{"formula": "GdY2Ni9", "sg": "R-3m", "xc": "r²SCAN", "cell volume per atom [Å3/atom]": 14.2}
{"formula": "La5SbTe4", "sg": "R-3m", "xc": "r2SCAN+rVV10", "cell volume per atom [Å3/atom]": 33.9}
{"formula": "NaBaP", "sg": "P-62m", "xc": "HSE", "cell volume per atom [Å3/atom]": 28.4, "expt.": "volume = 28.37 Å³/atom (diffraction)"}
{"formula": "TiGeO4", "sg": "Cmmm", "xc": "r2SCAN+U+rVV10", "lattice thermal conductivity along the most conductive direction at room temperature (BTE, r2SCAN+U) [W/m-K]": 33.74}
{"formula": "CsErSe2", "sg": "R-3m", "xc": "HSEsol", "static relative permittivity": 11.6}
{"formula": "InSbS3", "sg": "Pnma", "xc": "HSE06, with r2SCAN's spin-orbit correction", "calculated absorber energy bandgap (Eg) in the photodiode [eV]": 2.01}
{"formula": "K6MgTe4", "sg": "P6_3mc", "xc": "r2SCAN+rVV10", "shear modulus [GPa]": 8, "elastic modulus [GPa]": 20}
{"formula": "Hf2CuSi2", "sg": "P4/mbm", "case": "(211)-oriented surface", "xc": "r²SCAN", "work function Φ [eV]": 4.08}